Formula, Space group, Case, Theory, Calculated band gap [eV], experiment
PtRh2Ir, R-3m, "(11-20) facet, slab thickness = 6.8 Å", HSE06 hybrid DFT, 0.0, -
Bi3Ag4Li2Rb6Sb, Cm, -, HSE06 hybrid DFT, 1.1, -
BiGaSr, Pnma, "(100) facet, slab thickness = 12.5 Å", HISS+SOC, 0.0, -
Pb2HgMgP4, I-4, -, DFT (PBEsol), 0.0, -
Ge4C, R-3m, -, HSE06 hybrid DFT, 0.0, -
Sn6Au3Pd, P3m1, "(11-20) facet, slab thickness = 6.8 Å", r2SCAN meta-GGA, 0.0, -
ZnCd2PbSe4, Cm, "(010) facet, slab thickness = 8.5 Å", HSE06 hybrid DFT, 2.2, -
wurtzite CdO, -, -, HSE06 hybrid DFT, 1.1, "CdO (rocksalt, Fm-3m): band gap = 0.84 eV (300 K, indirect)"
In4PdCe, Cmcm, -, HSE06 hybrid DFT, 0.0, -
Pd2B, Pnnm, "(010) facet, slab thickness = 7.6 Å", DFT (PBEsol), 0.0, -
AlTi4C2S, P-6m2, "(11-20) facet, slab thickness = 4.7 Å", DFT-LDA, 0.0, -
CaAg2GeF8, Cmmm, "(010) surface, 11.4 Å film", HISS, 4.9, -
AlIn4P5, I-4m2, "(100) facet, slab thickness = 4.1 Å", HSE06 hybrid DFT, 2.5, "Al0.2In0.8P (P63mc): band gap = 1.8 eV (nanostructure, 300 K, broad cathodoluminescence peak assigned to the shell)"
Be3MgGe4P8, C2, -, mBJ, 1.7, -
InAl4As2Sb3, Cm, -, GW (G0W0 from PBE), 1.3, -
KBH4, P4_2/nmc, "(001) facet, slab thickness = 9.8 Å", HSE06 hybrid DFT, 6.9, -